Computed values

Q: What does r2SCAN give for BaTh2W6Si6C3 in #123?
A: The net spin moment is 0.00 μ_B/atom.

Q: What does r2SCAN give for RbMgP in #129?
A: The net spin moment is 0.00 μ_B/atom.

Q: What does r2SCAN+U give for CrTiO3 in #2?
A: The net spin moment is 0.00 μ_B/atom.

Task: estimate the r2SCAN+rVV10 result for Rb12Na5MoBi6 in P-62m (remark: the magnetic order is undecided).
Answer: net spin moment 0.21 μ_B/atom

Q: What does r2SCAN+rVV10 give for TlSr2Cl5 in #14?
A: The net spin moment is 0.00 μ_B/atom.

Q: What does SCAN give for NaCl-type lanthanum monoxide?
A: The net spin moment is 0.00 μ_B/atom.

Q: What does r2SCANh give for PtIn14Ge6S28 in #2?
A: The net spin moment is 0.00 μ_B/atom.

Task: estimate the r2SCAN result for Co2TeO6 in #136.
Answer: net spin moment 0.00 μ_B/atom

Q: What does r2SCAN give for ScNb2C3 in P-3m1?
A: The net spin moment is 0.00 μ_B/atom.

Task: estimate the r2SCAN+rVV10 result for KSiIO6 in #149.
Answer: net spin moment 0.00 μ_B/atom

Task: estimate the r2SCAN result for Si35C37 in P-4m2.
Answer: net spin moment 0.00 μ_B/atom

Task: estimate the HSE06 result for Ge2Si11 in #62.
Answer: net spin moment 0.00 μ_B/atom

Task: estimate the r2SCAN result for MoFeAs2 in #11.
Answer: net spin moment 0.00 μ_B/atom

Q: What does r2SCAN give for hafnium diantimonide in #12?
A: The net spin moment is 0.00 μ_B/atom.

Q: What does r2SCAN give for Zn3Sn2O7 in #36?
A: The net spin moment is 0.00 μ_B/atom.

Task: estimate the HSE06+D3 result for CsMo6O16F5 in #5.
Answer: net spin moment 0.00 μ_B/atom

Task: estimate the vdW-DF3-opt2 result for Ba8Zr3TiSe4S12 in #65.
Answer: net spin moment 0.00 μ_B/atom

Q: What does r2SCAN give for Hf3MoN4 in Pm-3m?
A: The net spin moment is 0.20 μ_B/atom.

Task: estimate the r2SCAN result for Gd2O3 in P63mc.
Answer: net spin moment 0.00 μ_B/atom

Q: What does r2SCAN+rVV10 give for FrSbS3 in #4?
A: The net spin moment is 0.00 μ_B/atom.

Q: What does r2SCAN give for In15GaO24 in R-3?
A: The net spin moment is 0.00 μ_B/atom.

Q: What does r2SCAN give for strontium tetrafluoroberyllate in #88?
A: The net spin moment is 0.00 μ_B/atom.

Q: What does r2SCAN give for Sc3HfSn8 in #21?
A: The net spin moment is 0.00 μ_B/atom.

Task: estimate the r2SCAN result for Sm2RuSi in #38 (remark: 4f moments left out).
Answer: net spin moment 0.00 μ_B/atom

Task: estimate the r2SCAN+rVV10 result for C3H3N3S3 in #2.
Answer: net spin moment 0.00 μ_B/atom

Task: estimate the r2SCAN result for GeIrO4 in #65 (remark: the magnetic order is undecided).
Answer: net spin moment 0.00 μ_B/atom

Q: What does r2SCAN give for ScZr2NbN4 in #194?
A: The net spin moment is 0.00 μ_B/atom.

Q: What does r2SCAN+rVV10 give for Mg2In4SeS7 in #2?
A: The net spin moment is 0.00 μ_B/atom.

Q: What does r2SCAN give for Mn2Ga2S5 in #164?
A: The net spin moment is 0.00 μ_B/atom.

Task: estimate the r2SCAN result for TiTa3O6 in #148.
Answer: net spin moment 0.00 μ_B/atom

Q: What does r2SCAN give for LaOsO3 in #62 (remark: the magnetic order is undecided)?
A: The net spin moment is 0.20 μ_B/atom.

Q: What does r2SCAN give for Li2MgMn3O8 in P4332?
A: The net spin moment is 0.64 μ_B/atom.
When Li2MgMn3O8 (P4332) is measured, the net moment is 0.643 μB/atom (roughly, at 1.8 K, by magnetisation measurements, on a polycrystal).